At the SCAN level, tungsten molybdenum carbide (WMo6C7) in #187 (remark: doubtful: it includes the strain energy of another functional's geometry) shows a formation energy of -0.15 eV/atom. At the PBEsol level, a neutral Mg vacancy in MgCoO2 in Pc (32-atom cell) (remark: doubtful) shows a net spin moment of the cell of 0.115 μB and a largest spin moment on one atom of 2.212 μB. According to PBE, a neutral In vacancy in H2InCrO4 in #6 (32-atom cell, from the pure elements) has a formation energy of 3.33 eV. At the PBEsol level, the (101) surface plane of barium indium oxide (Ba3In2O6) in #139 (12.3 Å film) shows an electron affinity of 3.51 eV. According to PBEsol, Mo on the Hf site (next to 2 C and 4 N) in TiHf2C2N in #107 (1 in 10) has a substitution energy of 2.66 eV. According to PBEsol, neutral antisite S on the Se sublattice (site 1 of 2) in ordered CdSe0.5S0.5 in #115 (24-atom cell, from the pure elements) (remark: doubtful) has a formation energy of -0.12 eV. According to PBE, a neutral O vacancy in aluminum indium oxide (AlInO3) in #161 (40-atom cell) has a calculated widest gap near the Fermi level of 1.808 eV and a calculated gap between filled and empty levels of 1.808 eV. According to optB88-vdW, TaWS4 in P-6m2 has a density of states within about 0.4 eV of the Fermi level of 0.335 states/eV per atom. At the r2SCAN+SOC level, Ta substituting for Nb (next to 2 C and 4 N) in Nb2WCN2 in Amm2 (1 in 10) (remark: doubtful: it includes the strain energy of another functional's geometry) shows a substitution energy of -0.03 eV. At the PBE level, a neutral Mn vacancy (site 1 of 2) in Mn3O4 in I41/amd (28-atom cell, O-rich) (remark: not the ground state) shows a formation energy of -2.02 eV. According to PBEsol, a neutral As vacancy in Al2PAs in R3m (28-atom cell, from the pure elements) has a formation energy of 3.82 eV. Measurements on WMoS2Se2 (alloy, P63/mmc) find an optical gap of 1.74 eV (nanostructure, UV-Vis absorbance). At the GFN1-xTB (tight binding) level, WMoS2Se2 in #8 (remark: doubtful: it relaxed to a cell whose proportions differ from the given one's by over 8%) shows a calculated widest gap near the Fermi level of 1.306 eV and a calculated gap between filled and empty levels of 1.306 eV. At the RPBE level, a sheet of HfSSe in P3m1 (2 layers) shows an electron affinity of 4.92 eV. In the lab, SnO (P4/nmm) shows an ionisation energy of 4.65 eV (film, p-type, measured in air, photoelectron spectroscopy in air). According to PBE+D3(BJ), a 2D sheet of tetragonal tin monoxide (2 layers) has an ionization potential of 4.52 eV. According to HSE06, a 2D sheet of SnSSe in #8 (1 layer) (remark: doubtful) has an electron affinity of 4.98 eV. At the MACE-MPA-0 (machine-learned potential) level, a neutral Al vacancy (site 2 of 4) in Ga4Al4P7As in #156 (48-atom cell, from the pure elements) shows a formation energy of 4.04 eV. According to PBEsol, HfSnSi2O8 in #8 has an electron effective mass of 0.47 m_e. According to PBE, the (010) surface plane of lithium vanadium oxide (Li2VO3) in #9 (12.7 Å film) has a largest spin moment on one atom of 1.103 μB. At the rVV10 level, the (100) surface plane of matlockite-type SrFBr (4.2 Å film) (remark: doubtful: it includes the strain energy of another functional's geometry) shows a surface energy of 0.39 J/m2. At the MEAM (force field) level, the Co-Ni compound Co3Ni in #123 shows a lowest optical phonon at the zone centre (negative if imaginary) of 147.5 cm⁻¹. At the PBE level, aluminum scandium gallium oxide (Al2ScGaO6) in #8 shows a mean distance from Ga to its 4 nearest neighbours of 1.929 Å and a mean distance from Sc to its 4 nearest neighbours of 2.009 Å. At the PBE level, a neutral P vacancy in InGa2PSb2 in #156 (24-atom cell, from the pure elements) (remark: doubtful) shows a formation energy of 1.79 eV. At the r2SCAN level, ordered Sn0.125Ge0.875 in #160 shows a density of states within about 0.4 eV of the Fermi level of 0.045 states/eV per atom. At the PBEsol level, Ni on the Mn site in manganese antimonide in #194 (1 in 16) shows a substitution energy of -0.53 eV.